DFT results

* TaVSi4 (P4/mmm), 1 + 1 superlattice: MACE-MPA-0 (machine-learned potential) shear modulus (Hill average) 110.2 GPa, Young's modulus (Hill average) 280.0 GPa, Poisson's ratio (Hill average) 0.271
* A15 Cr3Rh (Pm-3n): r2SCAN meta-GGA density of states within about 0.4 eV of the Fermi level 1.396 states/eV per atom
* rhombohedral Mo2 Ni3 Pt3 (R3̄m), m/n superlattice, m = 1, n = 1: r2SCAN meta-GGA (remark: doubtful: it includes the strain energy of another functional's geometry) formation energy 0.0 eV per atom
* orthorhombic Ag2 Pd1 Se1 (Cmcm): r2SCAN meta-GGA formation energy -0.2 eV per atom
* tetragonal Co2 Ir1 Ni2 (P4/m), m/n superlattice, m = 1, n = 1: MS-B86bl net magnetic moment 1.1 μB per atom
* tetragonal As1 Au2 K1 (I4̄2d): r2SCAN meta-GGA hole mass (harmonic mean over directions) 0.305 m_e
* α-Cr: MACE-MPA-0 (machine-learned potential) volume 12 Å³ per atom [lab value: volume = 11.99 Å³/atom (diffraction)]
* orthorhombic Ag1 Cu1 P2 Rb4 (Amm2), m/n superlattice, m = 2, n = 2: DFT (PBEsol) formation energy -0.3 eV per atom